DFT-PBEsol run on tetragonal KO2 (space group I4/mmm) finished: lattice constant a = 3.857 Å, lattice constant c = 6.588 Å; vs observed: a = 4.033, c = 6.699 Å (diffraction)
DFT-r2SCAN run on Ba5(BO3)3F (space group Pnma) finished: lattice constant a = 7.661 Å, lattice constant b = 14.905 Å, lattice constant c = 10.347 Å; vs observed: a = 7.608, b = 14.83, c = 10.287 Å (orthorhombic, Sr5(BO3)3F type, Pnma setting, X-ray diffraction, on the paper's own axes)
r2SCAN+D3 run on perovskite EuTiO3 (space group #221) finished: lattice constant a = 3.887 Å; vs observed: a = 3.897 Å (perovskite type)
HSE06+D3 run on LiBaB9O15 (space group #167) finished: lattice constant a = 10.957 Å, lattice constant c = 16.982 Å; vs observed: a = 10.982, c = 17.067 Å (diffraction)
r2SCAN+rVV10 run on scheelite-type KIO4 finished: lattice constant a = 5.682 Å, lattice constant c = 12.311 Å; vs observed: a = 5.75, c = 12.63 Å (tetragonal)
B3LYP run on Cr3B4 (space group #71) finished: lattice constant a = 2.936 Å, lattice constant b = 3.177 Å, lattice constant c = 13.000 Å; vs observed: a = 2.949, b = 2.992 Å (powder, X-ray diffraction, on the paper's own axes)
HSEsol run on kesterite Cu2ZnGeSe4 finished: lattice constant a = 5.566 Å, lattice constant c = 11.008 Å; vs observed: a = 5.609, c = 11.043 Å (295 K, neutron powder Rietveld refinement)
HSEsol run on FePS3 (space group #12) finished: lattice constant a = 5.892 Å, lattice constant b = 10.236 Å, lattice constant c = 6.922 Å, cell angle β = 106.48 degrees; vs observed: a = 5.947, b = 10.3, c = 6.722 Å (monoclinic C2/m layered, diffraction, on the paper's own axes)
HSE06+D3 run on zinc-blende InP finished: lattice constant a = 5.831 Å; vs observed: a = 5.869 Å (sphalerite, 298 K)
DFT-r2SCAN run on Sc5Si3 (space group #193) finished: lattice constant a = 7.889 Å, lattice constant c = 5.833 Å; vs observed: a = 7.861, c = 5.812 Å (cell quoted from ICSD entry 23932)
DFT-PBE run on chalcopyrite ZnGeAs2 (space group I-42d) finished: lattice constant a = 5.754 Å, lattice constant c = 11.370 Å; vs observed: a = 5.672, c = 11.153 Å (chalcopyrite, 298 K)
DFT (LDA) run on AgAuTe4 (space group #13) finished: lattice constant a = 8.732 Å, lattice constant b = 4.291 Å, lattice constant c = 10.061 Å, cell angle β = 124.52 degrees; vs observed: b = 4.478 Å (X-ray structure refinement, on the paper's own axes)
DFT-PBE run on alabandite (MnS) finished: lattice constant a = 5.132 Å; vs observed: a = 5.22 Å
r2SCAN+D3 run on BeAl6O10 (space group P21/c) finished: lattice constant a = 8.896 Å, lattice constant b = 13.777 Å, lattice constant c = 9.524 Å, cell angle β = 90.03 degrees
r2SCAN+rVV10 run on alpha-Sb5O7I finished: lattice constant a = 6.770 Å, lattice constant b = 12.652 Å, lattice constant c = 13.475 Å, cell angle β = 121.19 degrees
r2SCAN+rVV10 run on YB6 (space group #221) finished: lattice constant a = 4.085 Å; vs observed: a = 4.1 Å (cubic)
RPBE run on full-Heusler Co2FeGe finished: lattice constant a = 5.794 Å; vs observed: a = 5.751 Å (polycrystal, XRD)
r2SCAN+rVV10 run on rock-salt LaN (space group #225) finished: lattice constant a = 5.290 Å; vs observed: a = 5.295 Å (NaCl type)
HSE06+D3 run on Na7Co2O6 (space group C2/c) finished: lattice constant a = 14.146 Å, lattice constant b = 5.662 Å, lattice constant c = 10.487 Å, cell angle β = 106.11 degrees
revPBE run on Cr3Si-type Nb3Al finished: lattice constant a = 5.219 Å; vs observed: a = 5.187 Å (Cr3Si type)
optB86b-vdW run on beta-NaFeO2 finished: lattice constant a = 5.664 Å, lattice constant b = 7.037 Å, lattice constant c = 5.401 Å; vs observed: a = 5.672, b = 7.136, c = 5.377 Å (diffraction, on the paper's own axes)
PBE0 run on portlandite (Ca(OH)2) finished: lattice constant a = 3.597 Å, lattice constant c = 4.977 Å; vs observed: a = 3.593 Å (portlandite, cadmium iodide type)
r2SCAN-L run on rock-salt KCl (space group #225) finished: lattice constant a = 6.246 Å; vs observed: a = 6.293 Å (fcc, 298 K)
r2SCANh run on RbY(TeO3)2 (space group #62) finished: lattice constant a = 13.815 Å, lattice constant b = 6.047 Å, lattice constant c = 8.668 Å; vs observed: a = 13.728, b = 6.041, c = 8.632 Å (298 K, diffraction, on the paper's own axes)